- ordered MoSi0.5Ge1.5 [#8]: r2SCAN unit-cell parameter a 8.739 Å, lattice constant b 3.289 Å, lattice constant c 6.585 Å
- InSn3Bi [P21/m], (010) surface, 8.0 Å film: r2SCAN (remark: doubtful: the cells may differ in a second way, such as a distortion that only some of them made, so their differences needn't come from the stated change) density of states within about 0.2 eV of the Fermi energy 0.350 states/eV per atom
- LaZrTe3 [C2/m], (110) surface, 7.8 Å film: HSE12s ionization potential 4.71 eV
- (010) Ru3Ga2Al surface [#65], film thickness 6.3 Å: HSE06 (remark: doubtful: it includes the strain energy of another functional's geometry) surface energy 1.92 J m⁻²
- W4Ag [#87], palladium at the silver position (Pd_Ag), 1 of 5 replaced: LDA (remark: doubtful: it includes the strain energy of another functional's geometry) substitutional energy -1.09 eV
- Hf2SnGeO8 [#47], neutral oxygen vacancy (V_O) (site 1 of 6), vs. pure elements, 24 atoms/cell: TPSS (remark: doubtful: it includes the strain energy of another functional's geometry) formation enthalpy 3.94 eV
- (001) MnSe2O5 surface [#15], film thickness 12.7 Å: r²SCAN+rVV10 ionization potential 5.28 eV
- Hf4AuGaN2 [#187]: r2SCAN average volume per atom 15.6 Å3/atom
- Cs2MgCdBi2 [#115], neutral antisite cadmium on the magnesium sublattice (Cd_Mg), vs. pure elements, 24 atoms/cell: HSE06 (remark: doubtful: it includes the strain energy of another functional's geometry) formation enthalpy 0.57 eV
- Ru2CoCuAl4, (110) slab, ca. 8 Å thick, outermost aluminum exchanged for iridium: optPBE-vdW density of states within about 0.2 eV of the Fermi energy 0.871 states/eV per atom, spin polarisation of the electronic states near the Fermi level -14.57 %, max. atomic spin moment ms 1.176 Bohr magnetons
- (11-20) AgAl7 surface [#166], film thickness 4.3 Å: r2SCAN density of states within about 0.2 eV of the Fermi energy 0.393 states/eV per atom
- TiIrSi [Pnma]: revTPSS (remark: doubtful: the average over energy may be far from the value at the Fermi level itself, and can even change the other way) density of states within about 0.4 eV of the Fermi energy 0.636 states/eV per atom
- NaLi2CoF6 [#146]: r2SCAN max. atomic spin moment ms 3.237 Bohr magnetons
- Ti2NbZn3 [#123]: LDA+SOC density of states within about 0.2 eV of the Fermi energy 0.957 states/eV per atom
- (0001) CrPd3Cu3 surface [#176], film thickness 6.6 Å: HSE06 (remark: not the ground state) computed electronic band gap 0.00 eV
- AgInSeTe [R3m], Br substituting for Te, 1 in 7: HSE06 substitutional energy -0.70 eV
- (11-20) LiSnBr3 surface [#161], film thickness 10.8 Å: PBEsol ionization potential 6.32 eV
- Ca3Mn6S2I16 [#12], short dopant–dopant distance: LDA cell spin magnetic moment 28 Bohr magnetons, max. atomic spin moment ms 4.435 Bohr magnetons
- ordered Ba0.5Sr0.5, (001) slab, ca. 10 Å thick: HSE06 WF 2.46 eV
- (100) In8Al surface [#139], film thickness 20.3 Å: HSE06 (remark: doubtful: it includes the strain energy of another functional's geometry) surface energy 0.45 J m⁻²
- Ti2NbSb, (110) film, about 10 Å thick (on the ordered crystal's own axes), with As for the outermost Sb: HSE06 WF 4.12 eV
- Bi2Se3O10 [C2/c], Ni substituting for Se (3-fold site), 1 in 6: PBEsol substitutional energy 3.26 eV
- Ga4Te2SeS, neutral Ga vacancy (site 5 of 8) in a sheet, 32-atom cell: HSE06 (remark: doubtful) ionization potential 5.69 eV
- ZrIrGa2 [Cmcm], Sc substituting for Zr, 1 in 8: r2SCAN density of states within about 0.4 eV of the Fermi energy 0.455 states/eV per atom
- (110) Ni2AgCuIn8 surface [#89], film thickness 13.9 Å: BEEF-vdW (remark: doubtful: it includes the strain energy of another functional's geometry) surface energy 0.53 J m⁻²
- Zr4NbPd3, (110) slab, ca. 7 Å thick, outermost palladium exchanged for nickel: PBEsol mean nearest-neighbour (NN) spacing 2.708 Å, separation of the outermost nuclei along the surface normal 4.719 Å, dNN between a substituted site and the rest of the film 2.536 Å
- germanium [#96]: HSE06 computed lowest direct bandgap 0.979 eV
- titanium(IV) telluride [#186]: r²SCAN+D3(BJ) average volume per atom 27.5 Å3/atom [measured: TiTe2 (P-3m1): volume = 26.76 Å³/atom (diffraction)]
- Y3Sc2GaSe6 [#8]: HSE06 density of states within about 0.4 eV of the Fermi energy 0.392 states/eV per atom, ω_max(Γ) of the simulation cell 229.7 1/cm, ΔH_mix relative to YScSe2 (R3m) and YGaSe2 (R3m) 26.81 meV/atom
- (11-20) delafossite copper aluminum dioxide surface [#166], film thickness 10.0 Å: PBEsol+D3(BJ) CBM depth below vacuum 3.04 eV
- NbAsSe5 [#11], 2D form, 2L: r²SCAN+D3(BJ) mean nearest-neighbour (NN) spacing 2.502 Å, separation of the outermost nuclei along the surface normal 15.88 Å, avg. interlayer spacing 8.261 Å
- rock-salt ThC [Fm-3m], O substituting for C, 1 in 16: PBEsol (remark: doubtful) substitutional energy -5.89 eV